DFT results

ZrPtGe (F-43m), at 3 GPa / GLLB-SC / theoretical bandgap 1.57 eV
In3GaTe4 (No. 160) / MACE-MPA-0+D3(BJ) (machine-learned potential) / lowest Γ-point phonon frequency excluding acoustic modes (imaginary reported as negative) 17.39 cm⁻¹
TiPdZn2 (No. 216) / vdW-DF / atomic volume 15.4 Å³/atom
Sr3Sc2O5Te (No. 123) / PBEsol / electron band mass 0.46 mₑ
SrGa4S7 (C2/c) / r2SCAN / ρ_calc 3.328 g/cm³ / mean distance to the closest neighbouring atom 2.310 angstrom / length of lattice vector a 16.54 angstrom / b-axis lattice constant 10.88 angstrom / c 6.826 angstrom / β angle of the conventional unit cell 106.1 degrees
MgPb2SSe2 (Cmc21) / PBEsol / enthalpy of formation -0.76 eV/atom
Si3Ge5 (P-43m) / LDA / atomic volume 21.3 Å³/atom
LaSeBr (No. 129) / rVV10 / atomic volume 28.3 Å³/atom
LuSc2InGaN5 (No. 44) / LDA (remark: doubtful: it includes the strain energy of another functional's geometry) / ΔH_mix relative to Sc3InGaN5 (Imm2) and Lu3InGaN5 (Imm2) 15.44 meV per atom
NbO (No. 221), +0.5% [111] uniaxial strain / HSE12s / theoretical bandgap 0.00 eV [lab value: unstrained NbO (NaCl type, Pm-3m): band gap = 0 eV (a metal, no gap)]
InMnGaF6 (P312), -1.5% biaxial strain in the (0001) plane / PBEsol0 / net magnetization 0.56 Bohr magnetons per atom
Cd2STe (No. 115), +3.6% [100] uniaxial strain / HSE06 / theoretical Eg^dir 1.310 eV
K4Na2Li2TeSe3 (No. 42) / AK13 / electron band mass 0.54 mₑ
RhAg4 (No. 87), -2.4% [001] uniaxial strain / r2SCAN / lowest Γ-point phonon frequency excluding acoustic modes (imaginary reported as negative) 106.1 cm⁻¹
Hf2Pd3Ag (No. 99) / r²SCAN+SOC / atomic volume 17.2 Å³/atom
Pt2RhZn (No. 25) / WC / theoretical bandgap 0.00 eV
CoBi (P63/mmc) / PBEsol / bulk modulus K 124 GPa
BaAl2O4 (P6322), -0.75% uniaxial strain along [1-100] / PBEsol (remark: without LO-TO splitting) / highest optical phonon frequency at Γ 956 cm⁻¹
Pd4Pt2Ge3 (No. 38) / AM05 / DOS within ~0.4 eV of EF 0.241 states/eV per atom
Cs2K2BeBi2 (No. 166) / PBEsol / atomic volume 46.4 Å³/atom
Cu2ZnGeTe2Se2 (No. 1) / B3LYP / theoretical Eg^dir 1.143 eV
θ-Al2O3, biaxially strained by +2% in the (001) plane, cell otherwise fixed / HSE06+BSE / electron–hole binding energy of the lowest direct excitonic state 0.519 eV / lowest dipole-allowed exciton energy 5.887 eV / n(589 nm) with excitonic effects 1.774 [lab value: unstrained Al2O3 (R-3c): exciton binding = 0.13 eV (from a model of the critical points, by vacuum ultraviolet spectroscopy); unstrained Al2O3 (corundum, R-3c): refractive index = 1.77 (298 K)]
NbRuSi (No. 187), (10-10)-plane biaxial strain: +1% / MS1 / atomic volume 14.9 Å³/atom
TaPt2 (No. 63), sheared by +1.5% between the [001] and [100] axes / r2SCAN / lowest Γ-point phonon frequency excluding acoustic modes (imaginary reported as negative) 50.20 cm⁻¹
fluorite-type PtAl2 (Fm-3m), +2.4% uniaxial strain along [111] / SevenNet-l3i5 (machine-learned potential) (remark: without LO-TO splitting) / highest optical phonon frequency at Γ 239 cm⁻¹
ClI (No. 14) / r²SCAN+D3(BJ) / avg. 1NN shell distance (I site) 2.392 angstrom
WMnIrRh (I-4m2) / LDA (remark: not the ground state) / theoretical bandgap 0.00 eV
Pb4CdS3Se2 (R3m) / AM05 / atomic volume 25.6 Å³/atom
Na2LiRhCl6 (No. 146) / PBEsol (remark: doubtful) / hole eff. mass (directional harmonic avg.) 3.859 mₑ
Ca2MgTeS2 (No. 15) / r²SCAN+D3(BJ)-ATM (remark: doubtful: it includes the strain energy of another functional's geometry) / enthalpy of formation -1.98 eV/atom
Ga2Sc3N5 (No. 160), in the unit cell of Ga2Al3N5 / r2SCAN / theoretical Eg^dir 3.388 eV
Pd5AgTe (No. 123) / HSE06 / C33 180.0 GPa / C44 58.44 GPa / Poisson's ratio (Hill) 0.355 / longitudinal acoustic velocity (polycrystalline average) 4.264 km/s / vt (polycrystal) 2.020 km/s / Debye temperature from elastic wave velocities 262.4 K